Calculated properties

Crystal & Space group & measured & Method & Result \\
\hline
Tl2AcSbS4 & Imma & - & r²SCAN+rVV10 & mean Bader basin volume (Tl) 30.4 Å³; mean Bader basin volume (Ac) 24.7 Å³; mean Bader basin volume (Sb) 21.5 Å³; mean Bader basin volume (S) 29.2 Å³ \\
Cr$_4$NiO$_8$Zn & Cm & - & HSE06 & sizes of the largest moments within atomic spheres (Cr) 2.46 μB; sizes of the largest moments within atomic spheres (Ni) 1.68 μB \\
BrCl$_5$Cs$_2$Pd & I4mm & - & r²SCAN+rVV10 & energy of formation -1.47 eV per atom \\
AgHgRbSe$_2$ & C2/m & - & r²SCAN+rVV10 & electrons per atom (filled shells, Se 4p) 5.0; band centre from the valence band top (filled shells, Se 4p) -2.50 eV \\
CeP$_4$PaSr$_2$ & P2/m & - & HSE06 & calculated band gap 0.71 eV \\
Ac$_3$Cu$_2$MnO$_9$ & P-3m1 & - & r²SCAN+U shifted to the HSE06 gap & calculated onset above band gap 0.02 eV; onset of direct absorption at 10 per μm 1.20 eV; efficiency of an ideal solar cell 0.5 μm thick by direct absorption 32.8 % \\
Al$_3$Pt$_4$Ti & Pmma & - & r2SCAN & reflectance (450 nm) 49 %; reflectance (550 nm) 52 %; reflectance (633 nm) 53 %; reflectance (650 nm) 54 % \\
GaYZn$_{11}$ & C2/m & - & r2SCAN & states at the Fermi level 0.22 per eV per atom \\
La$_3$Rh$_4$Zn$_4$ & Immm & - & r2SCAN & plasma frequency 3.40 eV; rms Fermi velocity 4.32 ×10⁵ m/s; resistivity times mean free path 19.8 ×10⁻¹⁶ Ω m²; lowest plasma frequency 2.54 eV; highest plasma frequency 3.94 eV; resistivity times mean free path along best axis 15.0 ×10⁻¹⁶ Ω m² \\
HfTi2Rh3 & P4/mmm & - & r2SCAN & absorption of a small sphere in water (400 to 700 nm) 12 μm²/μm³; absorption of a small sphere in water (700 to 1350 nm) 5.1 μm²/μm³ \\
AlCr$_2$Te$_6$Tl$_2$ & C2/m & - & r²SCAN+rVV10 & electrons per atom (filled shells, Tl 6s) 1.8; band centre from the Fermi level (filled shells, Tl 6s) -5.12 eV; electrons per atom (filled shells, Tl 6p) 1.2; electrons per atom (filled shells, Al 3p) 1.9; electrons per atom (filled shells, Cr 3d) 4.8; band centre from the Fermi level (filled shells, Cr 3d) -1.97 eV \\
Sr3Pd2Ge4 & C2/m & - & r2SCAN & interband ε2 (0.5 eV) 42; interband ε2 (0.75 eV) 19; interband ε2 (1 eV) 9.2; interband ε2 (1.25 eV) 10; interband ε2 (1.5 eV) 11; interband ε2 (2 eV) 11 \\
Cl$_6$CrIn$_2$Sn & P-1 & - & r²SCAN+U+rVV10 & sizes of spin moments (with spin-orbit coupling, Cr) 3.43 μB \\
Rb4YbI6 & R-3c & - & r²SCAN+rVV10 & field gradient Vzz (Yb) -0.22 ×10²¹ V/m²; field gradient's asymmetry (Yb) 0.00; field gradient Vzz (I) 6.79 ×10²¹ V/m²; field gradient's asymmetry (I) 0.55; quadrupole coupling size (I) 113 MHz; highest NQR line (I) 32.2 MHz \\
C14 Os$_2$Y & P6$_3$/mmc & formation enthalpy -74.4 kJ/mol (powder, direct synthesis calorimetry at 1473 K) & r2SCAN & energy of formation -0.33 eV per atom \\
In$_2$La$_3$Zn & P4/mmm & - & r2SCAN & energy of formation -0.54 eV per atom \\
C$_{24}$H$_{22}$ClNO$_3$ & P1 & - & r²SCAN+rVV10 shifted to the HSE06 gap & refractive index at long wavelengths 1.78; electronic permittivity 3.17; refractive index at 589 nm 1.84; birefringence at long wavelengths 0.257; birefringence at 589 nm 0.310; Abbe number 16 \\
ordered Sr$_{0.5}$Ca$_{2.5}$P$_2$ & C2/m & - & r²SCAN+rVV10 & elastic constant (C44) 30.3 GPa; elastic constant (C55) 7.4 GPa; elastic constant (C66) 36.5 GPa; elastic constant (C15) -2.5 GPa; elastic constant (C25) -0.6 GPa; elastic constant (C35) -2.0 GPa \\
ordered Cs0.5Rb0.5EuSb & P4mm & - & HSE06 & calculated least direct gap 1.48 eV \\
MnPd$_2$Sc$_3$ & Pmmm & - & r2SCAN & states at the Fermi level per eV per atom of its element (Sc 3d) 0.69; states at the Fermi level per eV per atom of its element (Mn 3d) 0.61; states at the Fermi level per eV per atom of its element (Pd 4d) 0.16 \\
SmPrK2S4 & No. 10 & - & r²SCAN+rVV10 shifted to the HSE06 gap & refractive index at long wavelengths 2.17; electronic permittivity 4.73; refractive index at 589 nm 2.29; birefringence at long wavelengths 0.119; birefringence at 589 nm 0.151; Abbe number 14 \\
AuTeO4 & Cmmm & - & r²SCAN+rVV10 & energy of formation -0.54 eV per atom \\
Zn2GeBr6 & C2/c & - & r²SCAN+rVV10 & volume 29.4 Å³ per atom \\
HgZnS2 & Pmn21 & - & r2SCAN & mean Bader charge (Hg) 0.60 e; mean Bader charge (Zn) 0.97 e; mean Bader charge (S) -0.78 e \\